PBEsol gives Cu3Pt3SbSn [Pmm2] a cell volume per atom of 15 Å³ per atom.

MACE-MPA-0 (machine-learned potential) gives Al3Ga2InP6 [P31m] a cell volume per atom of 22 Å³ per atom.

PET-OMat-S (machine-learned potential) gives O3TiV [R3c] (at 5 GPa) a cell volume per atom of 11 Å³ per atom.

SevenNet-l3i5 (machine-learned potential) gives GaLuO3 [P6_3/mmc] a cell volume per atom of 12 Å³ per atom.

Measurements on unstrained TiO2 (P42/mnm) find a volume of 10.41 Å³/atom (diffraction). r²SCAN gives TiO2 (titanium dioxide) [P3_221] (-1.6% uniaxial strain along [1-100]) a cell volume per atom of 20 Å³ per atom.

PBE gives Ta3NbCr2N6 [Pm] (spins alternating (001) planes) a cell volume per atom of 11 Å³ per atom.

In experiments on unstrained Cu2CdSnSe4 (I-42m), the volume is 24.26 Å³/atom (diffraction). PBEsol predicts that stannite Cu2CdSnSe4 [I-42m] (-0.8% biaxial strain in the (001) plane) has a cell volume per atom of 24 Å³ per atom.

r²SCAN predicts that Al3As5Ga3Sb [P3m1] (+1% biaxial strain in the (0001) plane) has a cell volume per atom of 24 Å³ per atom.

As measured, B3Ru2 (P63/mmc) has a volume of 9.36 Å³/atom (diffraction). PET-MAD-S 1.6 (machine-learned potential) predicts that B3Ru2 [P6_3/mmc] has a cell volume per atom of 9 Å³ per atom.

revPBE predicts that BiCuSeTe [Pmc2_1] (+2% biaxial strain in the (100) plane) has a cell volume per atom of 32 Å³ per atom.

In the lab, Ag2O (Pn-3m) shows a volume of 17.98 Å³/atom (diffraction). PBEsol predicts that cubic Ag2O [Pn-3m] has a cell volume per atom of 17 Å³ per atom.

SevenNet-0 (machine-learned potential) gives ordered Hf0.5Zr0.5O2 [Pc] a cell volume per atom of 12 Å³ per atom.

When La (Fm-3m) is measured, the volume is 37.30 Å³/atom (diffraction). PET-OMat-S (machine-learned potential) predicts that hcp lanthanum has a cell volume per atom of 38 Å³ per atom.

Tersoff (force field) predicts that ordered Si0.5Ge0.5 [Cm] has a cell volume per atom of 21 Å³ per atom.

PBEsol predicts that GaVO4 (gallium vanadate) [Cmmm] has a cell volume per atom of 10 Å³ per atom.

BLYP gives CoCu [P-6m2] a cell volume per atom of 12 Å³ per atom.

GFN1-xTB (tight binding) gives CoNi3Si8 [Pm-3m] (+0.5% biaxial strain in the (001) plane) a cell volume per atom of 15 Å³ per atom.

PBE+D3(BJ) predicts that NaAgGeS3 [P21] has a cell volume per atom of 24 Å³ per atom.

rSCAN gives tetragonal BaC2 [I4/mmm] a cell volume per atom of 23 Å³ per atom.

TPSS gives Al2AsInSb2 [P3m1] a cell volume per atom of 29 Å³ per atom.

LDA gives Cl3CsIRb3 [Pm-3m] (-1% uniaxial strain along [110]) a cell volume per atom of 37 Å³ per atom.

r²SCAN predicts that N2SSn2 [P6_3/mmc] has a cell volume per atom of 15 Å³ per atom.

PBEsol gives Mo2NbW [Fm-3m] a cell volume per atom of 16 Å³ per atom.

As measured, LaC2 (I4/mmm) has a volume of 16.95 Å³/atom (diffraction). MACE-MPA-0 (machine-learned potential) predicts that α-lanthanum dicarbide has a cell volume per atom of 17 Å³ per atom.